Computed values

An atomically thin sheet of ordered InTe0.25Se0.25S0.5 [Pm] (2-layer-thick film) was studied in rev-vdW-DF2 (remark: doubtful), where its CBM depth below vacuum equals 4.6 eV.
orthorhombic CaMgSi (calcium magnesium silicide) [Pnma, #62] was studied in PET-OMat-S+D3(BJ) (machine-learned potential), where its atomic volume equals 22 Å^3/atom. When it is measured, the volume is 22.93 Å³/atom (296 K, diffraction).
A (1 0 0)-oriented surface of orthorhombic HfTiO$_4$ (hafnium titanate) [Pmn2$_1$, #31] (7.8 Å film) was studied in PBE, where its CBM depth below vacuum equals 3.6 eV.
A (0 0 1)-oriented surface of cubic Nb (niobium) [Im$\bar{3}$m, #229] (11.4 Å film) was studied in EAM (force field), where its surface energy per unit area equals 2.4 J/m2. When Nb (Im-3m) is measured, the mean surface energy is 2.1 J/m² (high temperature, printed temperature unit doubtful).
Within PBEsol, F substituting for O (site 1 of 3) in ScLuAl2O6 [P-3m1] (1 in 18) is found to have a cell spin magnetic moment of 0.900 μ_B and a largest single-site spin moment (m$_{max}$) of 0.219 μ_B.
Within rSCAN, the (110) surface of zinc-blende MgSe [F-43m] (8.4 Å film) (remark: doubtful: it includes the strain energy of another functional's geometry) is found to have a surface energy per unit area of 0.5 J/m2.
A neutral S vacancy in Cd2SSe [P3m1] (36-atom cell, from the pure elements) was studied in PBE+D3(BJ) (remark: doubtful: it includes the strain energy of another functional's geometry), where its defect formation enthalpy ΔH$_f$ equals 3.0 eV.
A (0 0 1)-oriented surface of orthorhombic PtNi$_2$ [Immm, #71] (3.9 Å film) was studied in PBE, where its E$_{vac}$ − E$_F$ equals 3.8 eV.
Within HSE06@PBE, a (11$\bar{2}$0)-oriented surface of trigonal MgZnO$_2$ [P3m1, #156] (8.2 Å film) is found to have a CBM depth below vacuum of 3.4 eV.
monoclinic MnFe$_2$Pd$_3$Ni$_6$ [Pm, #6] was studied in PBEsol, where its a-axis lattice constant equals 5.139 Å, its b equals 3.618 Å, its unit-cell parameter c equals 8.096 Å, its density ρ equals 9.746 g/cm³, its mean NN distance equals 2.487 Å and its cell angle beta (conventional cell) equals 108.5 degrees.
Within PBE, a neutral vacancy on the Bi sublattice (V$_{Bi}$) in rhombohedral GeBiTe$_2$ [R$\bar{3}$m, #166] (28-atom cell) (remark: doubtful) is found to have an electronic density of states near the Fermi level (within about 0.4 eV) of 0.372 states/eV per atom.
Within rVV10, a neutral Mo-on-Se antisite (site 3 of 7) in W3MoSe7Te [Cm] (24-atom cell) is found to have a mean outward NN displacement Δr around the defect of -0.098 Å and a displacement d$_{max}$ of the most displaced host atom of 0.112 Å.
Within r²SCAN, a neutral As-on-Al antisite defect (As$_{Al}$) (site 3 of 3) in monoclinic In$_2$Al$_3$As$_5$ [Cm, #8] (30-atom cell, from the pure elements) (remark: doubtful) is found to have a defect formation enthalpy ΔH$_f$ of 2.5 eV.
Within PBE, a (1 1 0)-oriented surface of cubic ZrPtGe [F$\bar{4}$3m, #216] (8.7 Å film) is found to have an ionization potential of 3.9 eV.
A Pd dopant on an Au site (Pd$_{Au}$) in orthorhombic AuAgHg$_2$ [Pmm2, #25] (under -1.5% of biaxial strain in the (001) plane (on the ordered crystal's own axes), 25% Pd) was studied in PBEsol, where its electronic density of states near the Fermi level (within about 0.4 eV) equals 0.317 states/eV per atom.
A (1 0 1)-oriented surface of tetragonal Bi$_2$O$_2$Se (bismuth oxyselenide) [I4/mmm, #139] (3.7 Å film) was studied in r²SCAN+rVV10, where its CBM depth below vacuum equals 3.3 eV.